Computed values

Cs2AuScBr6 [I4/mmm, No. 139] / r2SCAN+rVV10 / net magnetic moment μ 0.00 Bohr magnetons per atom
Li3Ni2RuO6 [C2/m], double counting: following, kelvin: 600 / PBEsol+DMFT at 600 K, paramagnetic / Eg (DMFT, paramagnetic) 1.7 eV / DMFT long-time local moment along one axis in the paramagnetic state, maximum over sites 2.6 Bohr magnetons / largest instantaneous local magnetic moment along one axis from DMFT 2.82 Bohr magnetons
Cs3Co4O8 [P1] / r2SCAN+U / theoretical density 4.54 g/cm^3 / energy relative to competing phases 55 meV/atom
CsAu3Te2 [P-3m1, No. 164] / a Pourbaix diagram (r2SCAN+rVV10, with tabulated energies of ions and oxides) / peak proportion of atoms other than oxygen and hydrogen passing into solution or the gas phase in the −0.7 to 0.7 V window at pH 1 50 % / V(O-containing solid products)/V(parent) at maximum ΔG_pbx over −0.7 to 0.7 V, pH 1 0.0 / max. ΔG_pbx (pH 1, −0.7 to 0.7 V) 0.70 eV per atom
LaTiI6 [R3, No. 146] / r2SCAN+rVV10 / atomic volume 41.1 Å³/atom
KNi2F6 [I-4m2] / HSE06 / calculated energy band gap 2.06 eV
GeS2 [P42/nmc, No. 137] / HSEsol / E_f -0.36 eV per atom [experiment: GeS2 (P21/c): formation enthalpy -125 kJ/mol, or -0.431 eV per atom (at 298 K, by fluorine bomb calorimetry)]
LaIrPbH2 [P63/mmc, No. 194] / r2SCAN / E_f -0.59 eV per atom
ZrGeO4 [I41/amd, No. 141] / PBE / E_f -2.51 eV per atom
Zr5Sn3Si [P63/mcm, No. 193] / r2SCAN / net magnetic moment μ 0.00 Bohr magnetons per atom
Gd2O2Se [P-3m1, No. 164] / r2SCAN / maximum on-site magnetic moment 6.86 Bohr magnetons / magnetic polarization J 0.00 T / energy change from FM to the most stable non-FM ordering -6 meV per magnetic atom
Cs3PdAu [Pnma, No. 62] / PBE / theoretical density 4.77 g/cm^3 / energy relative to competing phases 51 meV/atom / cohesive energy Ec 1.86 eV per atom
TlBa2O3F [P4/nmm, No. 129] / r2SCAN / r2SCAN electronic dielectric constant 4.21
LiMg2Cd2P3 [P21/m, No. 11] / PBEsol / E_f -0.40 eV per atom
Na2RuTaO6 [P21/c] / HSE06 / net magnetic moment μ 0.00 Bohr magnetons per atom
KCa(CO3)F [P-6m2] / HSE06 / E_f -2.52 eV per atom